When Y2Be2SiO7 in P21 is calculated with r2SCAN, the volume is 10.6 Å³ per atom. When Y2Be2SiO7 (P-421m) is measured, the volume is 10.50 Å³/atom (diffraction). When a (0001)-oriented ScInTe2 surface in R-3m is calculated with r2SCAN+rVV10, the surface energy is 0.28 J/m². When NaSiSe2 in P2/m is calculated with r2SCAN+rVV10, the density is 3.46 g/cm³ and the cohesive energy is 3.58 eV/atom. We ran r2SCAN on DyVO4 in I41/amd and found that its formation energy is -3.32 eV per atom. When ZnInAlSnN4 in Pc is calculated with r2SCAN, the magnetic moment is 0.00 μB per atom. We ran r2SCAN+rVV10 on Mg2SnSe4 in Cmmm and found that its formation energy is -1.03 eV per atom. We ran r2SCAN on the (101) surface of MgBeSe2 in I-42d and found that its surface energy is 0.65 J/m². We ran an optimally tuned hybrid with spin-orbit coupling on BeGa2SiN4 in Pc and found that its calculated band gap is 5.61 eV. We ran r2SCAN on tetragonal TlReO4 and found that its density is 6.89 g/cm³, its energy above competing phases is -171 meV/atom and its cohesive energy is 5.16 eV/atom. In the lab, TlReO4 (phase not stated) shows a density of 6.89 g/cm³. We ran r2SCAN on Mn3FeCo4Sb2 in I4/mmm and found that its bulk modulus is 110 GPa. When interstitial H in InAlO3 in R-3 is calculated with the study of a defect in DD-RSH-CAM (with r2SCAN's lattice and size correction), the interstitial hydrogen's donor level below the conduction-band bottom, by DD-RSH-CAM is 0.21 eV, the defect's acceptor level by DD-RSH-CAM, above the valence-band top is 5.51 eV, the defect's deepest level by DD-RSH-CAM, from the nearer band edge is 0.21 eV and the formation energy of interstitial H⁺ at the valence-band top, from H2 gas, by DD-RSH-CAM is -3.11 eV. When a (130)-oriented Ba5O4 surface in I4/m is calculated with r2SCAN, the surface energy is 0.32 J/m². When CsIn2GaTh3Te3 in Cm is calculated with r2SCAN+rVV10, the volume is 35.5 Å³ per atom. We ran r2SCAN+rVV10 on AgCuGaBS4 in P2221 and found that its volume is 17.3 Å³ per atom. When Co2Ni2Zn in I4/mmm is calculated with r2SCAN, the largest atomic moment is 1.99 μB, the magnetisation is 0.00 T, the size of the spin polarisation at Fermi level is 0.00 % and the lead of parallel spins over the best other order is -8 meV per magnetic atom. When HfSnO4 in P2/c is calculated with HSE06, the calculated least direct gap is 5.25 eV. When LiMgScTeO6 in R3 is calculated with r2SCAN, the density is 4.56 g/cm³, the energy above competing phases is 39 meV/atom and the cohesive energy is 5.06 eV/atom. We ran r2SCAN on ZnBe3Te4 in P3m1 and found that its magnetic moment is 0.00 μB per atom. We ran r2SCAN+rVV10 on GeS2 in Ibam and found that its magnetic moment is 0.00 μB per atom. When NbAgHg in Cmme is calculated with r2SCAN, the volume is 19.3 Å³ per atom. We ran r2SCAN on Y4CoAu3Pb4 in P-43m and found that its largest atomic moment is 1.72 μB, its magnetisation is 0.06 T, its size of the spin polarisation at Fermi level is 20 % and its lead of parallel spins over the best other order is 25 meV per magnetic atom. When Ba18Y11IrMo6O54 in P-1 is calculated with r2SCAN, the formation energy is -3.09 eV per atom. When Hf2TeS3 in R-3m is calculated with r2SCAN+rVV10, the magnetic moment is 0.00 μB per atom. When Zr3TeSe in I4mm is calculated with r2SCAN+rVV10, the bulk modulus is 66 GPa.